Computed values

YAH (yttrium monoaluminate) by PBE → theoretical bandgap 3.74 eV
tetragonal PtCd3Se3Te (P4/mmm) by PET-MAD-S 1.6 (machine-learned potential) → c44 18.20 GPa, VRH Poisson's ratio 0.335, aggregate compressional wave velocity VP 3.681 km s⁻¹, speed of sound (shear waves, polycrystal) 1.833 km s⁻¹, Debye temperature from elastic constants 216.0 K
tetragonal RbCd2AsTe (I-4m2) by PET-OMAD-S (machine-learned potential) (remark: without LO-TO splitting) → highest optical phonon frequency at Γ 188 cm⁻¹
c-boron monoarsenide, ε_biax = -0.8% in the (001) plane by RPBE → volume per atom 14.3 Å3/atom [experimental value: unstrained BAs (F-43m): volume 13.63 Å³/atom (diffraction)]
hexagonal LaAlO3 (lanthanum aluminium oxide) (P63/mmc) by PBE → ΔE (vs. I4/mcm phase) 219.4 meV/atom
tetragonal CuIn5Se8 (P-42m), +2% biaxial strain in (001), no Poisson relaxation by PBEsol → strain energy 3.855 meV/atom, avg. in-plane stress (+ = tension) 1.320 GPa
BiInSe3, atomically thin sheet, +3.6% in-plane uniaxial strain perpendicular to the shortest lattice vector by HSE06@PBE → theoretical bandgap 1.29 eV
cubic BaZrO3 (Pm-3m), +2% uniaxial strain along [111], other dimensions held by PBEsol → theoretical direct band gap 3.250 eV [experimental value: unstrained BaZrO3 (cubic perovskite, Pm-3m): smallest direct gap 5.3 eV (Γ-Γ)]
trigonal Ga2Al3BSb6 (P3m1) by PBE → calculated density 4.719 g/cm³, nearest-neighbor distance averaged over all atoms 2.592 angstrom, lattice parameter a 4.281 angstrom, c-axis lattice parameter 21.33 angstrom, avg. 1NN shell distance (Sb site) 2.635 angstrom
Bi2Te2Se, atomically thin sheet by HSE06@PBE → theoretical direct band gap 1.684 eV
cubic Nb6PtAu (Pm-3), ε_biax = -0.8% in the (001) plane by r2SCAN → volume per atom 17.3 Å3/atom
tetragonal GeScSbSe4 (I-4m2), [001] axis strained uniaxially by +2.4% by PBEsol → volume per atom 24.6 Å3/atom
cubic Ge5SiN8 (F-43m), [001] axis strained uniaxially by +1% by PBE (remark: doubtful) → hole effective mass (harmonic mean over directions) 0.704 mₑ
CrVO4 (Cmmm), started as Cmmm by LDA → net spin moment 0.50 μB per atom
trigonal LaScO3 (lanthanum scandium oxide) (P3m1), under 4 GPa by PBE → electron effective mass m* 1.07 mₑ
NbWCP (Pmma) by r2SCAN → volume per atom 13.2 Å3/atom
high-temperature clinoenstatite (magnesium metasilicate) by PBE → volume per atom 11.1 Å3/atom [experimental value: MgSiO3 (Pbca): volume 10.41 Å³/atom (diffraction)]
tetragonal Mn6PbGeC2 (P4/mmm) by PW91 → net spin moment 0.78 μB per atom
monoclinic ZrTi3O8 (P2), [001] axis strained uniaxially by -0.8% by MACE-MPA-0 (machine-learned potential) → volume per atom 11.1 Å3/atom
monoclinic Mg2Cd3SeTe4 (Cm), +3% strain along the [010] axis, no transverse cell relaxation by PBE → electron effective mass m* 0.11 mₑ
InAlPSb (R3m), on the lattice of InAlAsSb by SevenNet-0 (machine-learned potential) → minimum optical phonon frequency ω_min at the Γ point (imaginary modes negative) 61.79 cm⁻¹
monoclinic Co3BAsO7 (Cm) by r2SCAN → highest spin magnetic moment among all atomic sites 2.690 μB
trigonal NiMo2 (P-3m1) by r2SCAN → N(E) within ~0.2 eV of EF 1.068 states/eV per atom
In2GaSe4, atomically thin sheet, both in-plane lattice constants changed by +1.5% by RPBE → N(E) within ~0.2 eV of EF 0.413 states/eV per atom